Crystal	Symmetry	Method	Calculated bandgap energy [eV]	measured
In2Cr3O12	P21/c	HSE06	3.97	-
V2O5·3H2O	C2	HSE06	3.33	-
TlZnRhSe3	R3m	r²SCAN	0.31	-
Zr3Ti6SbO20	P2	DD-r2SCANH with spin-orbit coupling	2.32	-
NiCoTaTe2	Pnma	HSE06	0.00	-
Mg3In4N6	P-3m1	HSE06	0.11	-
V3C	Cmcm	r²SCAN	0.00	-
Ca3HgMo4O16	P-4	HSE06	3.53	-
Be2GeSiN4	I-4	DD-r2SCANH with spin-orbit coupling	5.58	-
TlO(OH)	Cmc21	HSE06	1.45	-
TiO2-II	Pbcn	HSE06	4.19	TiO2 (Pbcn): band gap = 3.18 eV (powder, nanostructure, valence-loss EELS and UV-VIS diffuse reflectance)
Sr3ZnTe4	P-421c	HSE06	2.35	-
AcFeO3	Pm-3m	HSE06	3.69	-
KIn6As5Te2	P-4m2	HSE06	0.58	-
CaLu5Sc5SiO18	Pmc21	r2SCAN0	5.83	-
LiCa3AlAs2S2	P21/c	r2SCAN+rVV10	1.63	-
KBiS2	C2/c	PBEsol	1.38	KBiS2 (R-3m): optical gap = 1.55 eV (at room temperature, by diffuse reflectance, on a powder)
IrGa	P213	HSE06	0.07	-
CoSc2O4	Fd-3m	r2SCAN+U	3.71	-
half-Heusler ScPtSb	F-43m	HSE06	0.96	-
Cu2ZnSiSe4	I-4	HSE06	1.96	Cu2ZnSiSe4 (wurtz-stannite, Pmn21): band gap = 2.2 eV (300 K, indirect)
Mg2Sc7InTiTe14Se2	R3m	r2SCAN+rVV10	0.28	-
In18MoN20	Pmn21	HSE06	0.97	-
Mo2Pt	P21/m	r²SCAN	0.00	-